Calculated properties

| crystal | symmetry | case | method | remark | result | experimental value |
|---|---|---|---|---|---|---|
| LaYP2 | R-3m, no. 166 | v_Y^{×} defect, 28-site supercell | DFT (PBEsol) | - | density of electronic states g(E) within roughly 0.4 eV on either side of the Fermi level 0.452 states/eV per atom | - |
| La2Pt4AlSi3 | C222, no. 21 | - | hybrid DFT (HSE06) | - | density of electronic states g(E) within roughly 0.4 eV on either side of the Fermi level 0.429 states/eV per atom | - |
| BaCaIr2N2 | P-4m2, no. 115 | Sr_Ca defect, on 1 of 4 sublattice sites | SCAN+rVV10 | - | density of electronic states g(E) within roughly 0.4 eV on either side of the Fermi level 0.347 states/eV per atom | - |
| CoFe | P-6m2, no. 187 | v_Co^{×} defect, 36-site supercell | r2SCAN+rVV10 | - | density of electronic states g(E) within roughly 0.4 eV on either side of the Fermi level 0.926 states/eV per atom; DOS spin polarization near EF -71.50 %; M_tot per cell 79.61 μ_B; largest local spin magnetic moment μ_spin 2.802 μ_B | - |
| Mg6Ga5Al | Immm | - | HSE12s | - | density of electronic states g(E) within roughly 0.4 eV on either side of the Fermi level 0.304 states/eV per atom | - |
| CaCoPdGe2 | I-4m2 | neutral Ge-on-Pd antisite, 25-atom cell | DFT (PBEsol) | - | density of electronic states g(E) within roughly 0.4 eV on either side of the Fermi level 0.636 states/eV per atom; DOS spin polarization near EF -2.91 %; M_tot per cell 1.833 μ_B; largest local spin magnetic moment μ_spin 0.587 μ_B | - |
| Ta15W | Pm-3m, no. 221 | - | OFR2 | - | density of electronic states g(E) within roughly 0.4 eV on either side of the Fermi level 1.261 states/eV per atom | - |
| Mg2IrCu3 | R-3m, no. 166 | - | rSCAN | - | density of electronic states g(E) within roughly 0.4 eV on either side of the Fermi level 0.413 states/eV per atom | - |
| HfVS4 | P-3m1, no. 164 | Lu_Hf defect, on 1 of 6 sublattice sites | DFT (r2SCAN) | - | density of electronic states g(E) within roughly 0.4 eV on either side of the Fermi level 0.455 states/eV per atom; DOS spin polarization near EF 72.11 %; M_tot per cell 6.141 μ_B; largest local spin magnetic moment μ_spin 1.271 μ_B | - |
| Sr2CoCuP2 | P-6m2 | neutral Sr vacancy, 24-atom cell | DFT (PBEsol) | - | density of electronic states g(E) within roughly 0.4 eV on either side of the Fermi level 0.655 states/eV per atom; DOS spin polarization near EF -18.01 %; largest local spin magnetic moment μ_spin 0.943 μ_B | - |
| La6P5S | C2/m, no. 12 | - | HISS | - | density of electronic states g(E) within roughly 0.4 eV on either side of the Fermi level 0.163 states/eV per atom | - |
| Ca2Mg5As3N2 | I4/mmm, no. 139 | - | HSE12s | - | density of electronic states g(E) within roughly 0.4 eV on either side of the Fermi level 0.435 states/eV per atom | - |
| Zr6SiSb2 | P31m | Ta substituting for Zr (12-fold site), 1 in 18 | HISS | - | density of electronic states g(E) within roughly 0.4 eV on either side of the Fermi level 0.454 states/eV per atom | - |
| Sc3HfAl8 | Cm, no. 8 | v_Sc^{×} defect (next to 12 Al, 1 Hf and 3 Sc), 36-site supercell | DFT (r2SCAN) | - | density of electronic states g(E) within roughly 0.4 eV on either side of the Fermi level 0.467 states/eV per atom | - |
| ordered PtS0.25Se1.75 | P3m1, no. 156 | H_i^{×} defect, 36-site supercell | vdW-DF-C09 | - | density of electronic states g(E) within roughly 0.4 eV on either side of the Fermi level 0.221 states/eV per atom | - |
| rock-salt ZrC | Fm-3m | - | optB88-vdW | - | density of electronic states g(E) within roughly 0.4 eV on either side of the Fermi level 0.157 states/eV per atom | - |
| Hf2Ti3Al2C3 | R3m | neutral Ti vacancy (site 1 of 3), 40-atom cell | r2SCAN+SOC | - | density of electronic states g(E) within roughly 0.4 eV on either side of the Fermi level 0.382 states/eV per atom | - |
| FeSi-type PtAl | - | Zn_Pt defect, on 1 of 16 sublattice sites | DFT-LDA | - | density of electronic states g(E) within roughly 0.4 eV on either side of the Fermi level 0.136 states/eV per atom | - |
| NbS2 (niobium disulphide) | R-3m, no. 166 | - | DFT-LDA | - | density of electronic states g(E) within roughly 0.4 eV on either side of the Fermi level 0.521 states/eV per atom | - |
| Ta2Zn3Al3 | Pmmm, no. 47 | Ag_Zn defect (next to 4 Al, 4 Ta and 4 Zn), on 1 of 12 sublattice sites | r2SCAN+D3(BJ) | - | density of electronic states g(E) within roughly 0.4 eV on either side of the Fermi level 0.269 states/eV per atom | - |
| Ti3Sn | Pm-3m, no. 221 | Cr_Sn defect, on 1 of 8 sublattice sites | LAK | - | density of electronic states g(E) within roughly 0.4 eV on either side of the Fermi level 1.191 states/eV per atom | - |
| beta-cobalt metal | - | - | HISS | - | density of electronic states g(E) within roughly 0.4 eV on either side of the Fermi level 0.428 states/eV per atom; DOS spin polarization near EF -59.22 %; largest local spin magnetic moment μ_spin 1.879 μ_B | Co (cubic close-packed (fcc), nanocrystalline, Fm-3m): ordered moment 1.8 μB (film, 21.6 nm, for Co, 300 K, SQUID magnetometry) |
| TiMoSe4 | Cm, no. 8 | Mo_Ti^{×} defect, 36-site supercell | vdW-DF-cx | - | density of electronic states g(E) within roughly 0.4 eV on either side of the Fermi level 0.554 states/eV per atom | - |
| NiAs-type aluminium phosphide | - | Re_Al defect, on 1 of 24 sublattice sites | rev-vdW-DF2 | - | density of electronic states g(E) within roughly 0.4 eV on either side of the Fermi level 0.236 states/eV per atom | - |
| Ti2TaMoCo8 | Pmm2, no. 25 | - | DFT (r2SCAN) | doubtful | density of electronic states g(E) within roughly 0.4 eV on either side of the Fermi level 1.032 states/eV per atom; DOS spin polarization near EF -20.54 %; largest local spin magnetic moment μ_spin 1.631 μ_B | - |
| In8N5As3 | P3m1, no. 156 | v_N^{×} defect (site 1 of 5), 48-site supercell | v2-sregTM | - | density of electronic states g(E) within roughly 0.4 eV on either side of the Fermi level 0.148 states/eV per atom | - |
| NiAg4Al5 | Pm, no. 6 | Si_Al defect (site 1 of 5), on 1 of 20 sublattice sites | r2SCAN+rVV10 | - | density of electronic states g(E) within roughly 0.4 eV on either side of the Fermi level 0.267 states/eV per atom | - |
| MnFeGe | Pmmn, no. 59 | Al_Fe defect, on 1 of 8 sublattice sites | BEEF-vdW | - | density of electronic states g(E) within roughly 0.4 eV on either side of the Fermi level 0.606 states/eV per atom; DOS spin polarization near EF -39.31 %; M_tot per cell 36.81 μ_B; largest local spin magnetic moment μ_spin 2.962 μ_B | - |
| MgY4Rh5 | P4/mmm | Ti substituting for Y (14-fold site), 1 in 16 | hybrid DFT (HSE06) | - | density of electronic states g(E) within roughly 0.4 eV on either side of the Fermi level 0.300 states/eV per atom | - |
| SrMg2Rh2 | I4/mmm | - | hybrid DFT (HSE06) | - | density of electronic states g(E) within roughly 0.4 eV on either side of the Fermi level 0.305 states/eV per atom; polycrystalline shear modulus in the Voigt-Reuss-Hill approximation 28.45 GPa; Young's modulus (Voigt–Reuss–Hill average) 75.03 GPa; single-crystal elastic constant C11 106.7 GPa; single-crystal elastic constant C12 31.86 GPa; single-crystal elastic constant C13 60.23 GPa | - |
| Mg2RhAl4Ge2 | C2/m, no. 12 | - | BLYP | - | density of electronic states g(E) within roughly 0.4 eV on either side of the Fermi level 0.256 states/eV per atom | - |
| CaAg2In2 | Fmmm | - | DFT (PBEsol) | - | density of electronic states g(E) within roughly 0.4 eV on either side of the Fermi level 0.445 states/eV per atom | - |